Calculated properties

When ordered CuCl0.25I0.75 (Cm) (at 1 GPa) is calculated with HSE03, the theoretical VBM–CBM gap is 2.10 eV.
We ran PBE on BaLaScO4 (I4mm) and found that its mean atomic volume is 15.7 Å³/atom.
We ran PBE on ordered KCaAs0.5P0.5 (P4mm) (remark: doubtful) and found that its reciprocal of the direction-averaged inverse hole effective mass is 1.281 m_e.
When HfPtS4 (P2/m) (+1.6% biaxial strain in the (001) plane, other dimensions held) is calculated with PBEsol (remark: doubtful: the k-points may have missed a band edge, or a crossing of bands), the electron effective mass m* is 0.44 m_e.
We ran PBE+D3(BJ) on CuTe2Br (P2_1/c) and found that its mean atomic volume is 27.5 Å³/atom. When it is measured, the volume is 28.44 Å³/atom (diffraction).
We ran PBEsol on LiIrAu (Imma) (-3.6% uniaxial strain along [100], other dimensions held) and found that its theoretical VBM–CBM gap is 0.00 eV.
When Co2NiAl (Pmmm) is calculated with EAM (force field) (remark: doubtful: it relaxed to a cell whose proportions differ from the given one's by over 8%), the compression modulus is 108 GPa.
When PbHgTe2 (R-3m) is calculated with optB88-vdW, the elastic constant C13 is 32.40 GPa, the elastic constant C33 is 55.57 GPa, the elastic constant C44 is 13.18 GPa, the Poisson's ratio νH in the Hill approximation is 0.366, the aggregate compressional wave velocity VP is 2.602 km/s and the aggregate shear-wave velocity VS is 1.197 km/s.